According to DFT (LDA), Mn$_{5}$SeTe$_{4}$ (space group I$\bar{4}$m2) (ferromagnetic configuration) has a density of electronic states g(E) within roughly 0.4 eV on either side of the Fermi level of 0.920 states/eV per atom, a near-E$_{F}$ spin polarization of -49.53 % and a largest single-site spin moment (m$_{max}$) of 4.109 μB.

At the hybrid DFT (HSE06) level, Ti$_{2}$NbMoSe$_{8}$ (space group Cm) (+1.5% biaxial strain in (100), no Poisson relaxation) shows a density of electronic states g(E) within roughly 0.4 eV on either side of the Fermi level of 0.177 states/eV per atom, a near-E$_{F}$ spin polarization of 9.79 % and a largest single-site spin moment (m$_{max}$) of 0.523 μB.

At the hybrid DFT (HSE06) level, Ag6Cu3AlIn2 (space group C2/m) shows a density of electronic states g(E) within roughly 0.4 eV on either side of the Fermi level of 0.241 states/eV per atom.

At the DFT (LDA) level, VMoSiGe$_{3}$ (space group Cm) shows a density of electronic states g(E) within roughly 0.4 eV on either side of the Fermi level of 0.362 states/eV per atom.

According to DFT (r2SCAN), Sc5GeSeS4 (space group C2/m) has a density of electronic states g(E) within roughly 0.4 eV on either side of the Fermi level of 0.218 states/eV per atom.

At the DFT-PBEsol level, IrSbTe (space group P2$_{1}$/c) shows a density of electronic states g(E) within roughly 0.4 eV on either side of the Fermi level of 0.088 states/eV per atom, a VRH shear modulus G of 72.86 GPa, an E$_{VRH}$ of 184.5 GPa, a Hill-averaged Poisson ratio of 0.266, a longitudinal acoustic velocity (polycrystalline average) of 4.620 km/s and a polycrystalline shear wave velocity of 2.607 km/s.

At the DFT-PBEsol level, PdFeOTe (space group Pmmn) (parallel spin configuration) shows a density of electronic states g(E) within roughly 0.4 eV on either side of the Fermi level of 0.744 states/eV per atom, a near-E$_{F}$ spin polarization of -34.37 % and a largest single-site spin moment (m$_{max}$) of 2.835 μB.

At the hybrid DFT (HSE06) level, Mn$_{5}$B$_{2}$ (space group C2/c) (+3% strain applied along the [010] axis) (remark: doubtful: the result may owe much to the strain of another method's geometry) shows a density of electronic states g(E) within roughly 0.4 eV on either side of the Fermi level of 0.311 states/eV per atom, a near-E$_{F}$ spin polarization of -19.79 % and a largest single-site spin moment (m$_{max}$) of 3.183 μB.

At the DFT (r2SCAN) level, MgLaIrGe$_{2}$ (space group F222) (I$\bar{4}$m2 ordered phase) shows a density of electronic states g(E) within roughly 0.4 eV on either side of the Fermi level of 0.465 states/eV per atom.

At the WC level, Mo2WPt6Cu3 (space group Cmmm) (+2% biaxial strain in the (001) plane) shows a density of electronic states g(E) within roughly 0.4 eV on either side of the Fermi level of 0.559 states/eV per atom.

At the hybrid DFT (HSE06) level, Nb$_{3}$NiO$_{8}$ (space group Cm) shows a density of electronic states g(E) within roughly 0.4 eV on either side of the Fermi level of 0.092 states/eV per atom, a near-E$_{F}$ spin polarization of -0.15 % and a largest single-site spin moment (m$_{max}$) of 1.738 μB.

According to WC, ScFeGe (space group I4/mmm) (ferromagnetic configuration) has a density of electronic states g(E) within roughly 0.4 eV on either side of the Fermi level of 0.603 states/eV per atom, a near-E$_{F}$ spin polarization of -15.64 % and a largest single-site spin moment (m$_{max}$) of 0.341 μB. In the lab, ScFeGe (P-62m) shows an ordered moment of 0.53 μB (for Fe, at 4 K, by neutron diffraction, on a single crystal).

According to BEEF-vdW, Y$_{2}$Pt$_{4}$PbGa (space group P312) has a density of electronic states g(E) within roughly 0.4 eV on either side of the Fermi level of 0.492 states/eV per atom.

At the DFT (r2SCAN) level, Pt$_{2}$PdMn$_{3}$ (space group P3m1) ((11$\bar{2}$0)-layered antiferromagnetic order) shows a density of electronic states g(E) within roughly 0.4 eV on either side of the Fermi level of 0.490 states/eV per atom and a largest single-site spin moment (m$_{max}$) of 3.892 μB.

According to DFT-PBEsol, Pd$_{2}$Cu$_{13}$ (space group P$\bar{1}$) (+3% biaxial strain in (001), no Poisson relaxation) has a density of electronic states g(E) within roughly 0.4 eV on either side of the Fermi level of 0.336 states/eV per atom, a strain energy per atom of 23.08 meV/atom and an average in-plane stress (tensile positive) of 9.598 GPa.

According to DFT (r2SCAN), Cr$_{3}$AlN$_{2}$ (space group P6$_{3}$/mmc) has a density of electronic states g(E) within roughly 0.4 eV on either side of the Fermi level of 0.419 states/eV per atom, a near-E$_{F}$ spin polarization of 6.09 %, a VRH shear modulus G of 131.1 GPa, an E$_{VRH}$ of 316.5 GPa, an elastic tensor component C$_{11}$ of 360.9 GPa and an elastic tensor component C$_{12}$ of 90.32 GPa.

According to rev-vdW-DF2, Sn$_{3}$Si$_{5}$C$_{6}$Ge$_{2}$ (space group P3m1) (under biaxial strain of +0.8% in the (0001) plane) has a density of electronic states g(E) within roughly 0.4 eV on either side of the Fermi level of 0.142 states/eV per atom, a strain energy per atom of 1.571 meV/atom and an average in-plane stress (tensile positive) of 2.019 GPa.

At the DFT (LDA) level, HfVSn$_{2}$S$_{8}$ (space group P3m1) shows a density of electronic states g(E) within roughly 0.4 eV on either side of the Fermi level of 0.258 states/eV per atom, a near-E$_{F}$ spin polarization of 72.62 % and a largest single-site spin moment (m$_{max}$) of 1.081 μB.

At the DFT-PBEsol level, TiCr$_{2}$AlC$_{2}$ (space group P6$_{3}$/mmc) shows a density of electronic states g(E) within roughly 0.4 eV on either side of the Fermi level of 0.673 states/eV per atom, a near-E$_{F}$ spin polarization of 15.03 % and a largest single-site spin moment (m$_{max}$) of 0.644 μB.

At the DFT (r2SCAN) level, Hf$_{10}$Ga$_{6}$N (space group P$\bar{3}$1m) (under +1.5% shear between [11$\bar{2}$0] and [1$\bar{1}$00]) shows a density of electronic states g(E) within roughly 0.4 eV on either side of the Fermi level of 0.605 states/eV per atom, a strain energy per atom of 0.911 meV/atom and a shearing stress (τ) of 1.143 GPa.

According to DFT (LDA), Ca$_{2}$Nb$_{2}$SnGe (space group Cmcm) (+1% strain applied along the [010] axis) has a density of electronic states g(E) within roughly 0.4 eV on either side of the Fermi level of 0.653 states/eV per atom.

At the DFT-PBEsol level, Sc2V3Fe (space group P63/mmc) (on the lattice of Sc2Mn3Fe) shows a density of electronic states g(E) within roughly 0.4 eV on either side of the Fermi level of 1.385 states/eV per atom.

At the DFT (r2SCAN) level, Y$_{5}$S$_{6}$ (space group C2/m) (under +3.38% shear between [010] and [001]) shows a density of electronic states g(E) within roughly 0.4 eV on either side of the Fermi level of 0.352 states/eV per atom, a strain energy per atom of 3.946 meV/atom and a shearing stress (τ) of 1.652 GPa.

At the mBEEF level, NbW$_{3}$Se$_{6}$Te$_{2}$ (space group P$\bar{6}$m2) (+1.6% strain applied along the [1$\bar{1}$00] axis) shows a density of electronic states g(E) within roughly 0.4 eV on either side of the Fermi level of 0.240 states/eV per atom.

According to DFT-PBEsol, Ga6AlN3As4 (space group R3m) has a density of electronic states g(E) within roughly 0.4 eV on either side of the Fermi level of 0.100 states/eV per atom.

According to DFT-PBEsol, YTiTa2O8 (space group P2) has a density of electronic states g(E) within roughly 0.4 eV on either side of the Fermi level of 0.339 states/eV per atom, a near-E$_{F}$ spin polarization of 77.60 % and a largest single-site spin moment (m$_{max}$) of 0.728 μB.

According to DFT (r2SCAN), Fe$_{9}$O$_{10}$ (space group P$\bar{1}$) (remark: not the ground state) has a density of electronic states g(E) within roughly 0.4 eV on either side of the Fermi level of 0.308 states/eV per atom, a near-E$_{F}$ spin polarization of -99.96 % and a largest single-site spin moment (m$_{max}$) of 3.752 μB.

At the DFT (r2SCAN) level, HfZr$_{3}$P$_{4}$ (space group P$\bar{3}$m1) (under +3.38% shear between [11$\bar{2}$0] and [1$\bar{1}$00]) shows a density of electronic states g(E) within roughly 0.4 eV on either side of the Fermi level of 0.294 states/eV per atom, a strain energy per atom of 4.415 meV/atom and a shearing stress (τ) of 2.268 GPa.

At the DFT-PBEsol level, Au$_{8}$In$_{2}$Bi (space group P$\bar{1}$) (+1.6% biaxial strain in (100), no Poisson relaxation) shows a density of electronic states g(E) within roughly 0.4 eV on either side of the Fermi level of 0.327 states/eV per atom, a strain energy per atom of 7.677 meV/atom and an average in-plane stress (tensile positive) of 3.756 GPa.

At the mBEEF level, Zr$_{3}$Si (space group Pm$\bar{3}$m) shows a density of electronic states g(E) within roughly 0.4 eV on either side of the Fermi level of 1.004 states/eV per atom.

According to DFT-PBEsol, Ta$_{7}$Co$_{6}$ μ phase (under biaxial strain of -1% in the (0001) plane) has a density of electronic states g(E) within roughly 0.4 eV on either side of the Fermi level of 1.045 states/eV per atom, a strain energy per atom of 4.187 meV/atom and an average in-plane stress (tensile positive) of -4.731 GPa.

At the BEEF-vdW level, Hf$_{2}$NbFe$_{4}$Ge$_{4}$ (space group Immm) (non-spin-polarized) shows a density of electronic states g(E) within roughly 0.4 eV on either side of the Fermi level of 0.967 states/eV per atom.